wurtzite GaP [P63mc]; AM05; elastic Debye temperature θ_D: 434.0 K [measured: GaP (zincblende, F-43m): Debye temperature = 456 K]
AsMnO3 [I4mm], same cell size and shape as SbMnO3; rev-vdW-DF2; average DOS within approximately ±0.4 eV of the Fermi level: 0.279 states/eV per atom; spin polarization P close to the Fermi level: 71.90 %; maximum local spin moment: 4.003 Bohr magnetons
rutile SnO2 [P42/mnm], +1.6% biaxial strain in the (001) plane, other dimensions held; r²SCAN; mean nearest-neighbor separation: 2.077 Å; shortest Sn–X distance (X in the first shell): 2.077 Å; longest Sn bond length in the first coordination shell: 2.096 Å
SnCdTeSe [P-6m2]; vdW-DF-C09 (remark: doubtful); average DOS within approximately ±0.2 eV of the Fermi level: 0.090 states/eV per atom
BaPb2Sn3O9 (barium lead tin oxide) [P4/mmm], +4.5% strain along the [110] axis, no transverse cell relaxation; PBEsol; mean nearest-neighbor separation: 2.231 Å; shortest O–X distance (X in the first shell): 2.031 Å; longest O bond length in the first coordination shell: 2.093 Å
ZrPtS4 [P2/m], +2.4% uniaxial strain along [010], other dimensions held; PBE+D3(BJ); mean nearest-neighbor separation: 2.456 Å; shortest S–X distance (X in the first shell): 2.434 Å; longest S bond length in the first coordination shell: 2.570 Å
PbSnO2, sheet, +1.5% uniaxial strain along a shortest lattice vector, other dimensions held; PBEsol; total energy per atom referenced to zero strain: 0.696 meV per atom; in-plane uniaxial stress (+ tensile, − compressive): 0.484 N/m
CuCrTe2 (copper chromium telluride) [P-4m2], same cell size and shape as CuAsTe2; PBEsol; mean nearest-neighbor separation: 2.656 Å; ⟨d_NN⟩ (Cr site, 4-fold coordination): 2.657 Å
Y3NiAlS7 (yttrium nickel aluminum sulfide) [P63], antiferromagnetic order between adjacent (0001) planes; PBEsol; maximum local spin moment: 1.092 Bohr magnetons
Ga2ScAlO6 (gallium scandium aluminum oxide) [P4/mmm]; MACE-MPA-0 (machine-learned potential); atomic volume: 12.1 Å³ per atom
tetragonal ZrOS [P4/nmm], -1% biaxial strain in the (001) plane; PBE; a: 3.575 Å; lattice parameter c: 6.443 Å; ρ: 5.618 g/cc; mean nearest-neighbor separation: 2.384 Å; shortest O–X distance (X in the first shell): 2.191 Å; longest O bond length in the first coordination shell: 2.191 Å [measured: unstrained ZrOS (phase not stated): density = 4.87 g/cm³]
InPS4 [I-4], at a pressure of 3 GPa; PET-OMAD-S+D3(BJ) (machine-learned potential); atomic volume: 20.4 Å³ per atom [measured: InPS4 (I-4) at ambient pressure: volume = 23.87 Å³/atom (diffraction)]